With HSE06, we obtain for a slab cut parallel to the (100) plane of Mo₄TaW₄ (thickness ≈ 10 Å, indices referred to the ordered cell, Ti substituted for the outermost Mo) a work function Φ of 3.67 eV. Calculations on BaLi₂Sb₂Sr in P3̄m1 with TASK yield an average electron effective mass of 0.43 mₑ. With PET-MAD-S 1.6 (machine-learned potential), we obtain for As on the Ge site (next to 2 Ge, 3 Si and 5 W) in Ge₅MoSi₅W₄ in P1 (substitution level 1/10) a substitution energy of 0.23 eV. Calculations on a slab cut parallel to the (101) plane of TiZn₃Zr₂ (~12 Å thick ({310} of the parent cubic lattice), outermost Zn replaced by Cd) with PBEsol yield a work function Φ of 3.83 eV. With HSE06, we obtain for AlIn₄P₂Sb₃ in Cm a calculated electronic band gap of 0.54 eV. Calculations on Fe₄GaMnNi₂ in Amm2 with PBEsol (remark: doubtful) yield an average DOS within approximately ±0.4 eV of the Fermi level of 0.918 states/eV per atom, a spin polarization ratio near the Fermi energy of -17.65 %, a polycrystalline shear modulus in the Voigt-Reuss-Hill approximation of 85.33 GPa, a Hill-averaged Young's modulus of 222.3 GPa, a Γ-point frequency of the computational cell's topmost phonon branch of 304.5 cm-1 and a maximum spin magnetic moment on a single atom of 2.591 μB. With r2SCAN, we obtain for the (100) facet of Ir₄Ru in I4/m (d_slab = 12.1 Å) an avg. NN distance r_NN of 2.642 Å, a slab thickness d between the centres of the outermost atoms of 11.18 Å and a minimum interatomic distance of 2.597 Å. Calculations on In substituting for Hf (10-fold site) in Hf3Te2 in I4/mmm (1 in 15) with r2SCAN+rVV10 yield a unit-cell parameter a of 3.667 Å, a length of lattice vector c of 18.27 Å, an average distance from the impurity site to the 10 nearest atoms of 3.117 Å and a relative change in volume per atom of -0.939 %. Calculations on the (100) surface of IrBiS in Pca21 (6.1 Å film) with HSE06 yield an E_vac − E_CBM of 4.10 eV. Calculations on Mn2Al5Cd7 in C2 with PBEsol (remark: doubtful: the cell and its end members may not have kept one structure) yield a mixing energy relative to MnAl₆ and MnCd₆ in the Cmcm structure of 93.42 meV atom⁻¹. With LAK, we obtain for the (110) facet of HfKO₃ in C2/c (d_slab = 7.7 Å) an ionization energy of 4.42 eV. Calculations on the (11-20) surface of NbInS2 in P-6m2 (6.6 Å film) with r2SCAN yield a specific surface energy of 1.08 J/m². Calculations on a slab cut parallel to the (001) plane of NbPt₃Rh (~8 Å thick ({110} of the parent tetragonal lattice)) with HSE06 yield a work function Φ of 4.93 eV. With HSE06, we obtain for the (110) surface of Ir2InGa in P4/mmm (8.4 Å film) a calculated electronic band gap of 0.00 eV. With PBEsol, we obtain for AlGa5PAs2Sb3 in Cm a mixing energy relative to Ga₆PAs₂Sb₃ and Al₆PAs₂Sb₃ in the Cm structure of 10.73 meV atom⁻¹. Calculations on Ru2AlSi in P4/mmm with rMS-RPBEl yield an average DOS within approximately ±0.4 eV of the Fermi level of 0.430 states/eV per atom. Calculations on SnSi3C2Ge2 in Fmm2 with r2SCAN (remark: doubtful: the k-mesh, or the interpolation on it, may be too coarse) yield a unit-cell parameter a of 6.385 Å and a b-axis lattice constant of 7.755 Å. With r2SCAN, we obtain for B substituting for Be in BeZn3Te4 in P3m1 (1 in 4) a unit-cell parameter a of 4.237 Å, a length of lattice vector c of 13.89 Å, an average distance from the impurity site to the 4 nearest atoms of 2.479 Å and a relative change in volume per atom of -0.562 %. With r2SCAN, we obtain for Co on the Ir site in Ir₂TaZr in P4/mmm (substitution level 1/16) a unit-cell parameter a of 2.990 Å, a length of lattice vector c of 7.485 Å, an average distance from the impurity site to the 12 nearest atoms of 2.876 Å and a relative change in volume per atom of -0.468 %. Calculations on FH₅K₃Sc in P1 with HSE06 yield an E_f of -0.86 eV per atom. With HSE06, we obtain for Hf on the In site in wurtzite indium monoarsenide in P6₃mc (substitution level 1/18) a calculated widest DOS gap near the Fermi level E_F of 0.648 eV and a calculated occupied-unoccupied gap of 0.000 eV. In experiments on InAs (wurtzite, P63mc), the band gap is 0.44 eV (nanostructure, 300 K, polarized photocurrent spectroscopy). With PET-OMat-S (machine-learned potential), we obtain for CFeLaN in P4/nmm a polycrystalline shear modulus in the Voigt-Reuss-Hill approximation of 67.60 GPa, a Hill-averaged Young's modulus of 178.9 GPa, an elastic modulus C11 of 248.9 GPa, an elastic modulus C12 of 159.1 GPa, an elastic modulus C13 of 116.9 GPa and an elastic modulus C33 of 239.2 GPa. With PBEsol, we obtain for a neutral Pd-on-Se antisite in Ba2PdSe in R-3m (28-atom cell) a mean outward NN displacement Δr around the defect of -0.025 Å and a maximum host-atom displacement Δr_max of 0.041 Å. With PBEsol, we obtain for S on the P site in AsGePZn in Cc (substitution level 1/8) (remark: doubtful) a substitution energy of 0.20 eV.